DFT results

crystal; symmetry; system; measured; method; remark; result
MnFeC2O6; R-3; -1.5% biaxial strain in the (0001) plane; -; PBE; -; net spin moment 0.10 μB/atom
InPd; Pm-3m, #221; -2% uniaxial strain along [110]; -; PBEsol; -; "ρ_calc 10.81 g/cm³; average nearest-neighbor distance 2.789 Å; minimum distance from In to its nearest neighbors 2.789 Å; maximum first-shell bond length around indium 2.822 Å; mean ε_trans 0.801 %"
α-AlLiO2; R-3m, #166; +1.6% uniaxial strain along [1-100]; -; CHGNet 0.3.0+D3(BJ) (machine-learned potential); -; wavenumber of the lowest-lying optical phonon at the Brillouin zone centre (negative if imaginary) 259.4 cm-1
C2NbV; P-6m2, #187; -; -; PBEsol; -; average volume per atom 11.7 A^3/atom
LuMgO4Y; I4mm, #107; -; -; PBEsol; -; "ρ_calc 7.272 g/cm³; average nearest-neighbor distance 1.998 Å; lattice parameter a 3.733 Å; cell length c 11.54 Å; average distance from the Y site to the atoms in its nearest-neighbour shell 2.101 Å"
cubic HfO2; Fm-3m; -; HfO2 (monoclinic, P21/c): smallest direct gap = 5.61 eV (powder, 300 K, diffuse reflectance); GW (G0W0@PBE); -; computed minimum direct band gap 5.317 eV
NiAgCu2; I-4m2; +2.4% uniaxial strain along [110]; -; SCAN; -; "electronic DOS in a window of about ±0.2 eV centered on the Fermi energy 0.441 states/eV per atom; Fermi-surface average of vF 5.955 10⁵ m/s"
wurtzite OZn; P63mc, #186; -0.8% biaxial strain in the (0001) plane; unstrained OZn (hexagonal, P63mc): band gap = 3.3 eV; PBE; -; computed minimum direct band gap 0.789 eV
HfNbO8Zr2; Pmm2, #25; -; -; PBE; -; electronic DOS in a window of about ±0.4 eV centered on the Fermi energy 0.259 states/eV per atom
Cu5Pt; C2/m, #12; -0.5% uniaxial strain along [001]; -; MEAM (force field); -; "E(ε) − E(0) 0.110 meV per atom; uniaxial normal stress (compression negative) -0.594 GPa"
SnGe3Se2Te2; Pm; -1.5% biaxial strain in the (001) plane; -; rev-vdW-DF2; -; "E(ε) − E(0) 3.424 meV per atom; average in-plane stress (tensile positive) -1.344 GPa"
Ba2NbO6Sb; Amm2, #38; -; -; MACE-MPA-0 (machine-learned potential); without LO-TO splitting; highest optical phonon frequency at Γ 645 cm-1
Sr3Al3Si2TaO14; P321; -; -; SevenNet-l3i5+D3(BJ) (machine-learned potential); -; formation enthalpy -3.13 eV per atom
HfLi5P3; C2/c, #15; -; -; PET-OMat-S (machine-learned potential); -; average volume per atom 17.6 A^3/atom
SnReS2Se2; P3m1; +1.5% biaxial strain in the (0001) plane; -; rev-vdW-DF2; -; average volume per atom 22.2 A^3/atom
FeTe; -; sheet; -; PBE; -; work function φ 4.27 eV